Computed values

RbLaTa2O7 (P4/mmm), +3% biaxial strain in the (110) plane by r2SCAN → cell volume per atom 16.1 Å^3/atom
alpha-zinc sulfate, (100)-plane biaxial strain: -1% by PBE → cell volume per atom 11.8 Å^3/atom [measured: unstrained ZnSO4 (Pnma): volume 11.55 Å³/atom (diffraction)]
trigonal HgZn2SeTe2 (P3m1) by r2SCAN → cell volume per atom 28.8 Å^3/atom
hcp iron, at 6 gigapascals by PBEsol → cell volume per atom 9.6 Å^3/atom [measured: Fe (Im-3m) at ambient pressure: volume 11.64 Å³/atom (10 K, diffraction)]